Computed values

ScTaO4 (space group Pc), -2% biaxial strain in the (010) plane by GGA-PBEsol -> strain energy 7.219 meV atom⁻¹, average in-plane normal stress (+ tensile, − compressive) -5.365 GPa
Cu2AlGaO4 (space group P-3m1), -3% biaxial strain in the (0001) plane, other dimensions held by GGA-PBE -> strain energy 23.60 meV atom⁻¹
cubic LaAlO3 (space group Pm-3m), -3% uniaxial strain along [110] by PBE+D3(BJ) -> mean atomic volume 10.7 Å³/atom [lab value: unstrained LaAlO3 (Pm-3m): volume = 11.11 Å³/atom (diffraction)]
MoCrO₆ (molybdenum chromium oxide) (space group Amm2, #38) by rev-vdW-DF2 -> mean atomic volume 14.0 Å³/atom
BaTiO₂S (space group Pm, #6), uniaxially strained by -2.4% along [010], zero transverse strain by DFT-LDA -> CBM effective mass 0.67 m_0
hexagonal disilver oxide (space group P-3m1, #164), +4.5% (0001) biaxial strain, out-of-plane dimension fixed by DFT-LDA -> N(E) within ~0.2 eV of E_F 0.638 states/eV per atom, ⟨v_F⟩ 3.758 10⁵ m/s, strain energy 39.29 meV atom⁻¹, average in-plane normal stress (+ tensile, − compressive) 9.280 GPa
NaW₂S₄ (sodium tungsten sulfide) (space group P2/m, #10) by MACE-MPA-0 (machine-learned potential) -> lowest optical phonon frequency at Γ (imaginary shown as negative) -187.2 cm^-1
Na₂CrP₂O₈ (space group Pba2, #32) by r²SCAN -> net spin moment 0.15 μ_B/atom
SrCaTi₂O₆ (strontium calcium titanium oxide) (space group Fm-3m, #225) by GGA-PBEsol -> ΔH_f -3.25 eV atom⁻¹
ZrTa intermetallic (space group P-3m1, #164) by GGA-PBEsol -> mean atomic volume 19.8 Å³/atom
Pb₂OF₅ (space group C2/m, #12) by DFT-LDA -> lowest optical phonon frequency at Γ (imaginary shown as negative) -57.14 cm^-1
WO3 (space group Pm-3m), +2% biaxial strain in the (001) plane, other dimensions held by HSE -> calculated energy gap 1.43 eV [lab value: unstrained WO3 (P21/c): band gap = 2.75 eV]